Calculated properties

Compound & Space group & Case & expt. & Functional & Remark & Largest atomic spin magnetic moment [μB] \\
\hline
YFe2O4 & P2/m & - & - & BEEF-vdW & - & 3.618 \\
PH4Br & P4/nmm & neutral H interstitial, 48-atom cell & - & rVV10 & doubtful: differences from other cells or methods may come from unequal k-meshes, smearings or other settings & 0.529 \\
SmNbO4 & C2/c & (110) surface, 9.7 Å film & - & DFT-PBEsol & - & 4.920 \\
(010)-oriented double perovskite Ca2ScOsO6 surface & - & t_film = 5.6 Å & - & HISS & not the ground state & 1.532 \\
LaMnF5 & C2/c & neutral F vacancy (next to 1 La and 1 Mn), 28-atom cell & - & DFT-r2SCAN & not the ground state & 4.398 \\
V2CdCl6 & C2/m & 2D form, thickness 1 layer & - & rVV10 & not the ground state & 2.569 \\
(010)-oriented NaMn3O6 surface & C2/m & t_film = 8.4 Å & - & DFT-r2SCAN & - & 3.288 \\
Sr2CuCrO3S & P4/nmm & - & - & DFT-HSE06 & - & 2.483 \\
beta-Co2As2O7 & C2/m & - & - & DFT-PBEsol & doubtful: it relaxed to a cell whose proportions differ from the given one's by over 8% & 2.528 \\
MgMn2Cl6 & C2/m & sheet, 1 layer & - & DFT (LDA) & not the ground state & 4.781 \\
HfVF6 & Fm-3m & - & - & DFT (LDA) & - & 2.514 \\
R-phase bismuth ferrite & - & - & ordered moment 3.7 μB (perovskite, for Fe, neutron diffraction) & optB88-vdW & - & 3.621 \\
α-silver gallium oxide & - & bismuth substitutional on silver, substituted fraction x = 1/13 & - & DFT-HSE06 & doubtful: two programs disagree under PBEsol & 0.262 \\
SrRuOsO6 & P312 & - & - & mBEEF & doubtful: the run may have ended in a false, metastable or unconverged electronic or spin state & 0.000 \\
CrBr2 & P42/mnm & (001) surface, 7.5 Å film & - & r2SCAN+rVV10 & - & 3.919 \\
CsSnGaF6 & P1 & neutral fluorine interstitial, simulation box of 27 atoms & - & HLE16 & doubtful: differences from other cells or methods may come from unequal k-meshes, smearings or other settings & 0.555 \\
CsVS3 & - & (100)-cut slab, thickness ≈ 10 Å, indices referred to the ordered cell & - & DFT-HSE06 & - & 1.313 \\
MnCr2O8 & - & 2D form & - & DFT-r2SCAN & - & 2.520 \\
(100)-oriented PrTeCl surface & P4/nmm & t_film = 4.4 Å & - & DFT-r2SCAN & - & 2.102 \\
Ba4TiRu3O12 & R-3m & - & - & HSEsol & - & 1.233 \\
chromium pentafluoride (CrF5) & Pbcm & - & - & DFT (LDA) & - & 1.006 \\
EuCl2 & Pnma & (010) surface, 8.8 Å film & - & HSE03 & - & 6.931 \\
Cs2NaGaF6 & R-3m & strontium substitutional on cesium (19-fold site), substituted fraction x = 1/8 & - & r2SCAN+D4 & doubtful: differences from other cells or methods may come from unequal k-meshes, smearings or other settings & 0.225 \\
wolframite-type nickel molybdate & - & - & NiMoO4 (C2/m): ordered moment 1.62 μB (for Ni, 1.5 K, neutron powder diffraction) & HLE17 & not the ground state & 1.590 \\